{"formula": "Sr₃Cr₂O₈", "sg": "C2/c", "xc": "r2SCAN+U", "largest atomic moment [μB]": 0.77, "magnetisation [T]": 0.00, "lead of parallel spins over the best other order [meV per magnetic atom]": -1, "measured": "saturation moment per atom 0.1515 μB (monoclinic, orbitally ordered, single crystal, in a saturating field, 1.5 K, pulsed high-field magnetisation)"}
{"formula": "Mg2MnO3", "sg": "I4/mmm", "xc": "r²SCAN", "largest atomic moment [μB]": 4.11, "magnetisation [T]": 0.00, "lead of parallel spins over the best other order [meV per magnetic atom]": -94}
{"formula": "Ba₂CuPdO₄", "sg": "P2₁/m", "xc": "r²SCAN", "largest atomic moment [μB]": 0.48, "magnetisation [T]": 0.00, "lead of parallel spins over the best other order [meV per magnetic atom]": -72}
{"formula": "potassium iron(II) fluoride (KFeF₃)", "sg": "I4/mcm", "xc": "r²SCAN", "largest atomic moment [μB]": 3.36, "magnetisation [T]": 0.00, "lead of parallel spins over the best other order [meV per magnetic atom]": -55, "measured": "KFeF3 (Pm-3m): ordered moment 4.42 μB (for Fe)"}
{"formula": "V2OSe2", "sg": "I4/mmm", "xc": "r²SCAN", "largest atomic moment [μB]": 1.27, "magnetisation [T]": 0.00, "size of the spin polarisation at Fermi level [%]": 0.0, "lead of parallel spins over the best other order [meV per magnetic atom]": -36}
{"formula": "TiCl2", "sg": "P-3m1", "xc": "r2SCAN+U", "largest atomic moment [μB]": 1.56, "magnetisation [T]": 0.00}
{"formula": "Mn₂RhGe", "sg": "P4/mmm", "xc": "r²SCAN", "largest atomic moment [μB]": 3.75, "magnetisation [T]": 0.00, "size of the spin polarisation at Fermi level [%]": 0.0, "lead of parallel spins over the best other order [meV per magnetic atom]": -59.1}
{"formula": "Fe3O4", "sg": "I41/amd", "xc": "r2SCAN+U", "largest atomic moment [μB]": 4.00, "magnetisation [T]": 0.91, "lead of parallel spins over the best other order [meV per magnetic atom]": -102, "measured": "Fe3O4 (Fd-3m): ordered moment 4 μB (powder, for Fe, 298 K, A (tetrahedral) site, room temperature uncertain), saturation magnetisation 0.599 T"}